{"compound": "magnesium cadmium telluride (MgCd4Te5)", "space_group": "I-4m2", "method": "DFT-PBEsol", "atomic volume [A^3/atom]": 34}
{"compound": "MoSiGe", "space_group": "P3212", "system": "+1.5% biaxial strain in the (0001) plane", "method": "DFT-r2SCAN", "atomic volume [A^3/atom]": 14}
{"compound": "Mo4B2SnGe", "space_group": "P-6m2", "method": "SCAN", "atomic volume [A^3/atom]": 14}
{"compound": "cesium lead iridium hydride (CsPbIrH6)", "space_group": "P3m1", "method": "PET-OMAD-S (machine-learned potential)", "atomic volume [A^3/atom]": 15}
{"compound": "Ga5P2AsSb2", "space_group": "I-4m2", "method": "r2SCAN+SOC", "atomic volume [A^3/atom]": 24}
{"compound": "MgYScHfO6", "space_group": "R3", "system": "-3.6% biaxial strain in the (0001) plane", "method": "DFT-PBEsol", "atomic volume [A^3/atom]": 12}
{"compound": "Ag5Ba2SbSe5S", "space_group": "Cm", "method": "SevenNet-0 (machine-learned potential)", "atomic volume [A^3/atom]": 26}
{"compound": "KN3 (potassium azide)", "space_group": "R-3m", "method": "vdW-DF3-opt2", "atomic volume [A^3/atom]": 20, "lab value": "KN3 (I4/mcm): volume = 16.62 Å³/atom (diffraction)"}
{"compound": "MgSrS2O8", "space_group": "R-3", "system": "+3% equibiaxial strain in (0001)", "method": "DFT-HSE06", "atomic volume [A^3/atom]": 12}
{"compound": "chromium nitride (Cr3N)", "space_group": "P6322", "method": "GAM", "atomic volume [A^3/atom]": 10}
{"compound": "Au6Cs2Se3S", "space_group": "Cm", "method": "DFT-PBEsol", "atomic volume [A^3/atom]": 29}
{"compound": "barium scandium zirconium oxide (Ba3Sc2ZrO9)", "space_group": "P-3m1", "system": "+4.5% equibiaxial strain in (11-20)", "method": "MACE-MPA-0 (machine-learned potential)", "atomic volume [A^3/atom]": 16}
{"compound": "Zn3S2Se", "space_group": "R3m", "system": "+3% biaxial strain in the (0001) plane", "method": "optPBE-vdW", "atomic volume [A^3/atom]": 23}
{"compound": "TiSi2C3", "space_group": "P3m1", "method": "MS0", "atomic volume [A^3/atom]": 11}
{"compound": "Li4Cs2Br3Cl3", "space_group": "I222", "method": "HISS+SOC", "atomic volume [A^3/atom]": 27}
{"compound": "copper tin bromide (Cu2SnBr6)", "space_group": "R-3", "system": "4 GPa", "method": "r2SCAN+D3(BJ)-ATM", "atomic volume [A^3/atom]": 24}